HSE predicts that Te at the Sb position (Te_Sb) in Ca1 Cu1 Sb1 (P63/mmc) (1 of 8 replaced) has a DOS near EF (about ±0.4 eV) of 0.273 states/eV per atom. HSE gives a neutral Sc monovacancy (V_Sc) in Co1 H3 Sc1 (Cmcm) (supercell of 40 atoms) a DOS near EF (about ±0.4 eV) of 0.108 states/eV per atom. mBEEF predicts that the (110) Hf1 Ni1 Pd1 surface (I4mm) (film thickness 9.3 Å) (remark: doubtful: it includes the strain energy of another functional's geometry) has a surface energy σ of 1.54 J/m2. HISS gives the (110) C1 Hf2 N3 Nb2 surface (P2/m) (film thickness 5.3 Å) (remark: doubtful: it includes the strain energy of another functional's geometry) a surface energy σ of 2.06 J/m2. r²SCAN+rVV10 predicts that the (111) K2PtCl6-type K2TiCl6 surface (film thickness 22.5 Å) has a surface energy σ of 0.16 J/m2. HSE gives Cd at the Pd position (Cd_Pd) (site 2 of 3) in tetragonal PdS (1 of 16 replaced) a lattice parameter a of 6.537 Å, a lattice constant c of 6.590 Å, an average of the 4 shortest interatomic distances from the doping site of 2.557 Å and a ΔV_atom/V_atom of 2.227 %. r²SCAN predicts that Ge substituting for Si (next to 5 Si, 4 V and 1 W) in VW2MoSi8 (P4/mmm) (1 in 32) has a lattice parameter a of 3.190 Å, a lattice constant c of 15.62 Å, an average of the 10 shortest interatomic distances from the doping site of 2.610 Å and a ΔV_atom/V_atom of 0.406 %. r²SCAN predicts that Co substituting for Cu in orthorhombic CuGeO3 (Pmma) (1 in 6) (remark: not the ground state) has a computed widest DOS gap near the Fermi level EF of 0.670 eV and a computed HOMO-LUMO gap of 0.670 eV. In experiments on undoped CuGeO3 (orthorhombic chain germanate, Pmma), the band gap is 3.5 eV (optical absorption). r²SCAN gives In at the Fe position (In_Fe) in Al3 Fe2 Si1 (Fd-3m) (1 of 8 replaced) (remark: doubtful: the average over energy may be far from the value at the Fermi level itself, and can even change the other way) a DOS near EF (about ±0.4 eV) of 0.480 states/eV per atom. SCAN+rVV10 gives Co2NiCu (P3m1) a DOS near EF (about ±0.4 eV) of 0.695 states/eV per atom, a DOS spin polarization near EF of -56.06 % and a highest spin moment of any atom of 1.830 μ_B. MACE-MPA-0 (machine-learned potential) gives Ag1 Ba1 Mg1 (Pnma) a formation energy of -0.22 eV per atom. r²SCAN gives the (010) surface of Sc3NiCu2 (Cmmm) (13.4 Å film) an average nearest-neighbor distance of 2.655 Å, a height difference between the highest and lowest nuclei in the film of 11.27 Å and a shortest nearest-neighbor distance of 2.600 Å. GGA-PBEsol predicts that B1 Ga1 Ta4 (P4/mcc) has a formation energy of -0.46 eV per atom. r²SCAN+D3(BJ) predicts that the (110) Ag8 In2 Sn1 surface (C2/m) (film thickness 8.1 Å) has a surface energy σ of 1.19 J/m2. DFT-LDA predicts that TiS2 (P63mc) (remark: doubtful: it includes the strain energy of another functional's geometry) has a formation energy of -1.45 eV per atom. When TiS2 (hexagonal, P-3m1) is measured, the formation enthalpy is -407.1 kJ/mol (298 K). HSE gives the (001) surface of Sc3Ag2Ga4 (C2/m) (21.8 Å film) (remark: doubtful: it includes the strain energy of another functional's geometry) a surface energy σ of 1.13 J/m2. GGA-PBEsol predicts that I at the Te position (I_Te) (site 1 of 2) in B1 Se3 Te4 Y8 (R-3m) (1 of 8 replaced) has a substitution energy E_sub of 0.31 eV. MVS gives a (100)-cut slab of Au8 Pd2 Y1 (approximately 7 Å thick, indexed in the ordered unit cell, with Cu on the outermost Au sites) a computed energy gap of 0.00 eV. GGA-PBEsol predicts that the (101) surface of Mg3Au2In (P4/mmm) (9.5 Å film) (remark: doubtful) has a DOS near EF (about ±0.2 eV) of 0.343 states/eV per atom. r²SCAN+SOC predicts that Au at the Cu position (Au_Cu) in Cu4 Rb1 Se3 (P4/mmm) (1 of 16 replaced) (remark: doubtful: it includes the strain energy of another functional's geometry) has a substitution energy E_sub of 0.62 eV. HSE03 predicts that Pb4 S4 Sn1 Te1 (R3m) has a computed smallest direct gap of 0.598 eV. TPSSh predicts that a neutral Br monovacancy (V_Br) in Br4 Hg1 Li2 (P-42m) (supercell of 28 atoms) has a computed widest DOS gap near the Fermi level EF of 1.846 eV, a computed HOMO-LUMO gap of 0.898 eV, a total magnetization of the cell of 1 μ_B and a highest spin moment of any atom of 0.337 μ_B. AM05 gives Cd at the Ag position (Cd_Ag) in Ag2 Ti1 (P6/mmm) (1 of 18 replaced) (remark: doubtful: it includes the strain energy of another functional's geometry) a substitution energy E_sub of -0.22 eV. r²SCAN+rVV10 predicts that the (100) Cr4 Mo1 surface (I4/m) (film thickness 6.5 Å) has a surface energy σ of 3.82 J/m2. HSE gives the (110) Fe1 Ru1 Sc1 Zr1 surface (F-43m) (film thickness 8.9 Å) (remark: doubtful) a work function of 4.23 eV. HSE predicts that the (001) surface of Ca5Pd2 (C2/c) (11.3 Å film) has a DOS near EF (about ±0.2 eV) of 0.526 states/eV per atom. rVV10 gives a nanosheet of Mn1 Ta1 Te2 (P21/c) (1-layer) a formation energy of -0.08 eV per atom. MS0 gives the (010) As2 Ta1 surface (C2/m) (film thickness 10.1 Å) a work function of 4.54 eV. SevenNet-l3i5 (machine-learned potential) predicts that Co at the Rh position (Co_Rh) in Hf2 Rh1 Ti3 (R-3m) (1 of 4 replaced) has a substitution energy E_sub of 0.99 eV. DFT-LDA gives the (110) Mo2 Pt1 Ti3 surface (P4/mmm) (film thickness 6.7 Å) a work function of 4.33 eV. PET-MAD-S 1.6 (machine-learned potential) predicts that Ca3PtGa3Sn2 (P-62m) has a lowest zone-center optical phonon frequency (negative if imaginary) of 65.73 1/cm. r²SCAN gives the (100) Pd1 Sn2 Sr1 Zn1 surface (P4/nmm) (film thickness 9.1 Å) a surface energy σ of 0.82 J/m2.